Computed values

| formula | symmetry | functional | volume [Å³ per atom] | experiment |
|---|---|---|---|---|
| LiCaCoH6 | F-43m, cubic | vdW-DF-C09 | 8 | - |
| Ac4Ag4O4SeS3 | I4mm | MACE-MPA-0 (machine-learned potential) | 21 | - |
| Heusler GdAu2In | - | SevenNet-l3i5 (machine-learned potential) | 22 | volume = 20.89 Å³/atom (diffraction) |
| Rh3In | Pmmn, orthorhombic | r2SCAN+D3(BJ) | 15 | - |
| Hg5Se3Te2 | Imm2, orthorhombic | r2SCAN+D4 | 31 | - |
| GaBP2 | Cmmm, orthorhombic | PBEsol | 16 | - |
| TiCoGe | P63mc | PBEsol | 14 | - |
| Ti3Ga2N | P4_132, cubic | PBEsol | 13 | - |